First-principles data

Q: What does r²SCAN+rVV10 give for the CaSn4Te5 (112) surface [I4/mmm, no. 139] (remark: perhaps lowered by a distortion)?
A: The surface energy is 0.37 J/m².

Task: estimate the r²SCAN+rVV10 result for the KNdGeS4 (10-4) surface [P21, no. 4].
Answer: surface energy 0.38 J/m²

Q: What does r2SCAN meta-GGA give for YTi2O5 [Pmmn, no. 59]?
A: The bulk modulus is 114 GPa.

Q: What does r2SCAN meta-GGA give for Nb2CrB2 [P4/mbm, no. 127] (remark: the magnetic order is undecided)?
A: The net moment is 0.03 μB per atom.

Task: estimate the r²SCAN+D4 result for telluronevskite (Bi3TeSe2) [P-3m1].
Answer: energy of formation -0.32 eV per atom

Q: What does linear response in r²SCAN give for Sc5Tc2C7 [Cmmm, no. 65]?
A: The electron-phonon coupling λ is 0.22.

Task: estimate the r2SCAN meta-GGA result for ErVO4 [I41/amd].
Answer: shear modulus 57 GPa and Young's modulus 153 GPa

Q: What does r2SCAN meta-GGA give for the (101) surface of SrCaTl [Pnma]?
A: The work function is 2.82 eV.

Q: What does r²SCAN+rVV10 give for Na2PtS3 [C2/m, no. 12]?
A: The energy of formation is -0.88 eV per atom.

Q: What does r2SCAN meta-GGA give for TaMn3Ni12 [P4/mmm, no. 123]?
A: The shear modulus is 100 GPa and the Young's modulus is 255 GPa.

Task: estimate the HSE06, on the structure from r²SCAN+U, of the electrons alone, at long wavelengths result for Mg2MnNb2O8 [C2/c].
Answer: birefringence 0.074 and refractive index 2.022

Task: estimate the r2SCAN meta-GGA result for L10 CrPt [P4/mmm, no. 123].
Answer: energy of formation -0.48 eV per atom

Q: What does r2SCAN meta-GGA give for TiMoNi6 [Pmm2, no. 25]?
A: The resistivity at 300 K of a square wire 8 nm wide in r2SCAN, with any correction for spin-orbit coupling is 33.9 μΩ cm, the Drude lifetime of the electrons at 300 K is 15.0 fs, the phonon-limited resistivity at 77 K by Ziman's formula in r2SCAN, with any correction for spin-orbit coupling is 3.62 μΩ cm, the plasma energy in r2SCAN is 3.21 eV, the rise of the phonon-limited resistivity with temperature at 300 K in r2SCAN, with any correction for spin-orbit coupling is 0.380 % per K and the ratio of the highest to the lowest resistivity by direction in r2SCAN, with any correction for spin-orbit coupling is 2.16.

Q: What does Boltzmann equation in the hybrid HSE06 give for baddeleyite-type niobium oxynitride?
A: The share of the lattice thermal conductivity that is tunnelling between modes at 300 K by the Boltzmann equation in HSE06 is 1.85 %, the ratio of the best direction's lattice thermal conductivity to the worst's at 300 K by the Boltzmann equation in HSE06 is 1.07, the lattice thermal conductivity in its worst direction at 300 K by the Boltzmann equation in HSE06 is 19.73 W/(m K), the mean width of the phonons, as a share of their frequency, at 300 K by the Boltzmann equation in HSE06 is 0.99 %, the mean lattice thermal conductivity at 300 K by the Boltzmann equation in HSE06 is 20.56 W/(m K) and the mean lattice thermal conductivity in HSE06 at 300 K in grains of 20 nm is 7.46 W/(m K).

Q: What does a fit to the RPA's screening (on r²SCAN's bands) give for inverse spinel zinc orthostannate [Imma, no. 74]?
A: The inverse range of the screening is 1.42 Å⁻¹.

Q: What does HSE06 hybrid DFT give for Zn3In2Se6 [R3]?
A: The calculated least direct gap is 1.86 eV and the calculated band gap with spin-orbit coupling is 1.76 eV.

Q: What does r2SCAN meta-GGA give for Mg2NiGe [P21/m, no. 11]?
A: The volume is 16.5 Å³ per atom.

Experiment gives MnSe (P63mc) a volume of 24.70 Å³/atom (diffraction).
Task: estimate the r2SCAN meta-GGA result for NiAs-type manganese selenide.
Answer: volume 19.7 Å³ per atom

Q: What does r2SCAN meta-GGA give for the (121) surface of Mg2SiSe4 [Pnma]?
A: The surface energy is 0.43 J/m².

Experimentally, PdSb2 (Pa-3) has a superconducting temperature of 1.25 K.
Task: estimate the anisotropic Eliashberg theory in PBEsol result for pyrite-type palladium diantimonide.
Answer: superconducting temperature by anisotropic Eliashberg theory 0.0 K

Task: estimate the r²SCAN+rVV10 result for Hg3TeS2 [Cc, no. 9].
Answer: net moment 0.00 μB per atom

Q: What does first-order quasi-harmonic phonons in HSE06 (with r²SCAN's k-mesh correction) give for GeSi7 [P-43m]?
A: The volume at 300 K with vibrations by HSE06 is 20.55 Å³ per atom and the share of the positive part of the expansion at 300 K that modes with a negative Grüneisen parameter cancel, by HSE06 is 23 %.

Q: What does Boltzmann equation in the hybrid HSE06 give for Ag2InGaS4 [I-4, no. 82]?
A: The share of the lattice thermal conductivity that is tunnelling between modes at 300 K by the Boltzmann equation in HSE06 is 7.00 %, the ratio of the best direction's lattice thermal conductivity to the worst's at 300 K by the Boltzmann equation in HSE06 is 1.10, the lattice thermal conductivity in its worst direction at 300 K by the Boltzmann equation in HSE06 is 1.31 W/(m K), the mean width of the phonons, as a share of their frequency, in HSE06 at 300 K is 3.3 % and the mean lattice thermal conductivity in HSE06 at 300 K is 1.4 W/(m K).

Q: What does r2SCAN meta-GGA give for TmAcO3 [Pnma, no. 62]?
A: The shear modulus is 75 GPa and the Young's modulus is 192 GPa.

Task: estimate the r2SCAN meta-GGA result for the Zr4TlC3 (0001) surface [R-3m, no. 166].
Answer: surface energy 1.65 J/m²

Q: What does r2SCAN meta-GGA give for the Sc2CSb (0001) surface [P63/mmc, no. 194]?
A: The surface energy is 1.55 J/m².

Q: What does G0W0@r²SCAN give for HfZrSeS5 [Pm, no. 6]?
A: The electrons' onset of fast impact ionisation by G0W0 is 5.98 eV, the calculated band gap by G0W0, as the ionisation rates use it is 2.05 eV, the holes' onset of fast impact ionisation by G0W0 is 4.5 eV and the lifetime of electrons 15 eV above the conduction bottom by G0W0 is 0.59 fs.

In experiments on ZnGeP2 (I-42d), the band gap is 2.2 eV.
Q: What does HSE06 hybrid DFT give for chalcopyrite zinc germanium phosphide [I-42d, no. 122]?
A: The calculated band gap is 1.93 eV.

Task: estimate the r²SCAN+rVV10 result for NaMnCl4 [C2/c, no. 15].
Answer: largest atomic moment 3.61 μB, magnetisation 0.00 T and lead of parallel spins over the best other order -15 meV per magnetic atom

Task: estimate the r2SCAN meta-GGA result for Mg2CdZnSe4 [I-42m].
Answer: lattice thermal conductivity along a at 300 K by the Boltzmann equation in r2SCAN 8.10 W/(m K), lattice thermal conductivity along b at 300 K by the Boltzmann equation in r2SCAN 8.10 W/(m K), lattice thermal conductivity along c at 300 K by the Boltzmann equation in r2SCAN 6.57 W/(m K), free path beyond which half of the heat is carried at 300 K by the Boltzmann equation in r2SCAN 113.5 nm, mean lattice thermal conductivity with one isotope of each element at 300 K by the Boltzmann equation in r2SCAN 7.89 W/(m K) and share of the heat-carrying phonons' scattering that is by four-phonon collisions at 300 K by the Boltzmann equation in r2SCAN 16.0 %

Q: What does r²SCAN+rVV10, with independent particles give for PdInSn2 [Cmce, no. 64]?
A: The film's extinction coefficient k at 365 nm is 3.37 and the film's refractive index n at 365 nm is 1.57.

Q: What does r2SCAN meta-GGA give for the (11-2) surface of Ba2(CN2)Cl2 [C2/m]?
A: The surface energy is 0.33 J/m².